First-principles data

PBE+D3(BJ) run on gallium(II) sulfide (GaS) in P6_3/mmc, hexagonal, initial structure: NiAs type finished: V/N = 18 Å³ per atom
PET-OMat-S+D3(BJ) (machine-learned potential) run on Li2GeO3 in Cmc21, -0.5% biaxial strain in the (010) plane finished: V/N = 11 Å³ per atom; vs expt.: unstrained Li2GeO3 (Cmc21): volume 10.66 Å³/atom (diffraction)
CHGNet 0.3.0 (machine-learned potential) run on Mo2Co2Ni in I4/mmm, tetragonal, +2.25% equibiaxial strain in (110) finished: V/N = 13 Å³ per atom
MACE-MPA-0+D3(BJ) (machine-learned potential) run on BaPbHfZrO6 in Pmmm, orthorhombic finished: V/N = 15 Å³ per atom
DFT (PBEsol) run on wurtzite zinc selenide in P6_3mc, hexagonal, -1.5% equibiaxial strain in (0001) finished: V/N = 22 Å³ per atom; vs expt.: unstrained ZnSe (P63mc): volume 22.39 Å³/atom (diffraction)
SevenNet-l3i5 (machine-learned potential) run on PZT 50/50 (Pb2ZrTiO6) in P4mm, tetragonal finished: V/N = 14 Å³ per atom
PET-OMAD-S (machine-learned potential) run on Nb3Ta3PtAl in R3, rhombohedral, +1.5% equibiaxial strain in (0001) finished: V/N = 17 Å³ per atom
PET-OMAD-S (machine-learned potential) run on tungsten trisulfide (WS3) in P6/mmm, hexagonal finished: V/N = 27 Å³ per atom
PBE+D3(BJ) run on ZrPtSe4 in P2/m, at 3 GPa finished: V/N = 21 Å³ per atom
GFN1-xTB (tight binding) run on ordered Sn0.2Si0.8C in Imm2, orthorhombic, +1% equibiaxial strain in (001) finished: V/N = 12 Å³ per atom
PET-OMat-S (machine-learned potential) run on D022 NbPd3 in I4/mmm, tetragonal, -2.4% equibiaxial strain in (100) finished: V/N = 15 Å³ per atom; vs expt.: unstrained NbPd3 (I4/mmm): volume 14.90 Å³/atom (diffraction)
DFT (PBEsol) run on TiTaVSi6 in P2, -1% biaxial strain in the (001) plane finished: V/N = 13 Å³ per atom
DFT (PBE) run on MoTi4V2N7 in R3m finished: V/N = 9 Å³ per atom
DFT (PBEsol) run on In2GaAlN4 in P3m1, trigonal, -0.5% equibiaxial strain in (0001) finished: V/N = 13 Å³ per atom
GFN1-xTB (tight binding) run on ordered Ge0.2Si0.8 in R3m, rhombohedral, uniaxially strained by -1% along [0001] finished: V/N = 22 Å³ per atom
SevenNet-l3i5+D3(BJ) (machine-learned potential) run on La4ZnAs4O in P-43m, +1.5% biaxial strain in the (001) plane finished: V/N = 25 Å³ per atom
GFN1-xTB (tight binding) run on rock-salt AgCl in Fm-3m, +2.4% biaxial strain in the (111) plane finished: V/N = 22 Å³ per atom; vs expt.: unstrained AgCl (Fm-3m): volume 21.33 Å³/atom (diffraction)
DFT-LDA run on InGaSSe in P-6m2, hexagonal finished: V/N = 24 Å³ per atom
DFT (PBE) run on NbAs in I41md finished: V/N = 18 Å³ per atom; vs expt.: volume 17.39 Å³/atom (diffraction)
PET-MAD-S 1.6 (machine-learned potential) run on anatase TiO2 in I41/amd, at 10 GPa finished: V/N = 11 Å³ per atom; vs expt.: TiO2 (I41/amd) at ambient pressure: volume 11.36 Å³/atom (diffraction)
DFT-LDA run on magnesium hexafluorosilicate (MgSiF6) in P4/mmm, tetragonal finished: V/N = 13 Å³ per atom
MACE-MPA-0 (machine-learned potential) run on CdAl in Fd-3m, cubic finished: V/N = 21 Å³ per atom
PET-OMAD-S (machine-learned potential) run on GaY2N3 in P3m1, trigonal finished: V/N = 16 Å³ per atom
SevenNet-0 (machine-learned potential) run on scheelite-type silver pertechnetate finished: V/N = 15 Å³ per atom; vs expt.: volume 13.84 Å³/atom (100 K, diffraction)
PET-MAD-S 1.6 (machine-learned potential) run on ZnN4H8Br2 in C2/m, monoclinic, -1% equibiaxial strain in (001) finished: V/N = 10 Å³ per atom
PET-MAD-S 1.6 (machine-learned potential) run on TlAlO2 in Fd-3m, cubic finished: V/N = 16 Å³ per atom; vs expt.: TlAlO2 (R-3m): volume 14.90 Å³/atom (diffraction)
DFT (PBE) run on In3Ga2AlN6 in Cm, monoclinic finished: V/N = 14 Å³ per atom
PBE+D3(BJ) run on gallium phosphate (GaPO4) in I-4, tetragonal finished: V/N = 15 Å³ per atom; vs expt.: GaPO4 (P3121): volume 12.60 Å³/atom (173 K, diffraction)
DFT (PBE) run on Ti2HfCN2 in I4/mmm, tetragonal finished: V/N = 11 Å³ per atom
SevenNet-l3i5 (machine-learned potential) run on Pb2RuNbO6 in P4/mmm finished: V/N = 13 Å³ per atom
PBE+D4 run on RbLiBi2O4 in C2 (remark: doubtful: it relaxed to a cell whose proportions differ from the given one's by over 8%) finished: V/N = 20 Å³ per atom
r2SCAN meta-GGA run on ordered In0.5Al0.5N in P3m1, trigonal finished: V/N = 13 Å³ per atom